DFT-HSE06 predicts that ZrCo2Al (No. 123) (P4/mmm order with 33% unlike pairs) has a calculated band-gap energy of 0.00 eV.

TM predicts that MgZnCu2N (P4/mmm) has a N(E) within ~0.4 eV of EF of 0.338 states/eV per atom.

MACE-MPA-0 (machine-learned potential) predicts that CrHf2NbN4 (No. 12) has a cell volume per atom of 10.8 Å³/atom.

rev-vdW-DF2 predicts that Zr2TiWSi4 (No. 6) (+0.75% biaxial strain in the (001) plane) has a calculated band-gap energy of 0.00 eV.

MACE-MPA-0 (machine-learned potential) gives Ta2Mo3C2N3 (No. 156) a C44 of 61.92 GPa, a Hill-averaged Poisson ratio of 0.361, a longitudinal sound speed in the polycrystalline material of 6.592 km s⁻¹, an aggregate shear-wave velocity VS of 3.073 km s⁻¹ and a Debye temperature from elastic constants of 468.6 K.

DFT (LDA) predicts that CaNb2Se6 (No. 12) has a cell volume per atom of 26.3 Å³/atom.

r2SCAN+SOC predicts that ordered NbMo2.5W2.5 (No. 13) (+0.5% biaxial strain in the (001) plane) has a calculated band-gap energy of 0.00 eV.

MVS predicts that FeCoNi2 (No. 44) (on the lattice of RuCoNi2) has a N(E) within ~0.2 eV of EF of 0.887 states/eV per atom, an average band velocity magnitude at EF of 3.206 10⁵ m/s, a DOS spin polarization near EF of -70.74 % and a maximum atom-resolved spin moment of 2.973 μB.

MS-PBEl predicts that Co2Pt (No. 63) has a magnetization M of 1.34 μB/atom.

SevenNet-l3i5 (machine-learned potential) predicts that BaCaHf2O6 (No. 25) has a lowest q = 0 optical phonon frequency ν_opt (minus sign if imaginary) of 72.98 1/cm.

DFT-r2SCAN predicts that Pt3Ni3GeSi2 (No. 119) (at 6 GPa) has a reflectance (589 nm) of 59.95 %, a refractive index at 589 nm of 2.295, an extinction coefficient κ (λ = 589 nm) of 3.474, a refractive index at 193 nm of 1.513 and an extinction coefficient κ (λ = 193 nm) of 1.643.

When unstrained LuTaO4 (P2/c) is measured, the volume is 11.92 Å³/atom (diffraction). DFT-r2SCAN gives M-type LuTaO4 (No. 15) (+0.5% biaxial strain in the (001) plane) a cell volume per atom of 12.0 Å³/atom.

PBEsol+SOC predicts that Co2NiGe3 (No. 123) has a N(E) within ~0.2 eV of EF of 0.699 states/eV per atom, a maximum atom-resolved spin moment of 0.620 μB and a maximum absolute local orbital moment of 0.031 μB.

rev-vdW-DF2 predicts that LuHI2 (No. 194) (+0.8% uniaxial strain along [11-20]) has a cell volume per atom of 25.3 Å³/atom.

OFR2 predicts that V5MnOs4 (P4/mmm) has a N(E) within ~0.2 eV of EF of 1.169 states/eV per atom.

DFT-r2SCAN predicts that Ca4Ni4Si3Ge (No. 146) (+4.5% biaxial strain in the (0001) plane) has a lattice constant a of 9.060 Å, a c-axis lattice parameter of 10.19 Å, a crystallographic density Dx of 3.797 g/cm³, a mean NN distance of 2.468 Å, a shortest Ca–X distance (X in the first shell) of 2.829 Å and a first-shell Ca bond distance (max.) of 3.898 Å.

DFT (LDA) gives K2GeBr6 (No. 87) (on the lattice of K2GeCl6) a calculated smallest direct gap of 0.506 eV.

WC gives MoN (No. 194) (+2.4% uniaxial strain along [1-100]) a N(E) within ~0.2 eV of EF of 0.400 states/eV per atom.

PET-OMat-S (machine-learned potential) predicts that GeRuSi (No. 62) has a GH of 80.11 GPa, a Hill Young's modulus EH of 204.5 GPa, a Hill-averaged Poisson ratio of 0.276, a longitudinal sound speed in the polycrystalline material of 5.908 km s⁻¹, an aggregate shear-wave velocity VS of 3.285 km s⁻¹ and a Debye temperature from elastic constants of 441.2 K.

SG4 gives Ca3SnF2 (Cmcm) (remark: doubtful) an electron effective mass m* of 0.56 m_0.

DFT-HSE06 gives Cr2ZrS4 (No. 12) (spins alternating (010) planes) a calculated band-gap energy of 0.00 eV.

DFT-PBEsol gives Ni3Fe2Co3 (No. 6) (remark: doubtful: the run may have ended in a false, metastable or unconverged electronic or spin state) a cell volume per atom of 10.3 Å³/atom.

GLLB-SC gives ordered BCl1.5I1.5 (No. 174) (remark: doubtful) a direction-averaged hole mass mh (harmonic mean) of 2.848 m_0.

DFT-r2SCAN gives Al6Te2S (C2/m) a N(E) within ~0.2 eV of EF of 0.339 states/eV per atom.

DFT-PBEsol predicts that Sr3Bi2 (No. 148) has a cell volume per atom of 38.9 Å³/atom.

DFT-r2SCAN predicts that Na2MgI4 (Cmmm) has a cell volume per atom of 36.2 Å³/atom.

MACE-MPA-0 (machine-learned potential) predicts that NaPb4Ta3O12 (Im-3m) has a GH of 64.33 GPa, a Hill Young's modulus EH of 166.5 GPa, a C11 of 236.7 GPa, a C12 of 83.91 GPa, a C44 of 57.34 GPa and a Hill-averaged Poisson ratio of 0.294.

DFT-PBEsol gives Hg4SrAs2 (R-3m) a cell volume per atom of 24.4 Å³/atom.

DFT-r2SCAN predicts that Sn5Si8C (R3m) has a N(E) within ~0.4 eV of EF of 0.143 states/eV per atom.

SOGGA predicts that MnFe4Pt15 (No. 123) has a calculated band-gap energy of 0.00 eV.

r2SCAN+rVV10 gives Bi3SbS3Te3 (No. 6) a lattice constant a of 7.215 Å, a unit-cell parameter b of 4.163 Å, a c-axis lattice parameter of 10.33 Å, a crystallographic density Dx of 6.762 g/cm³, a mean NN distance of 2.901 Å and a β (conventional cell) of 103.6 deg.

MACE-MPA-0 (machine-learned potential) gives Sr2V3O8 (No. 12) a K0 of 108 GPa.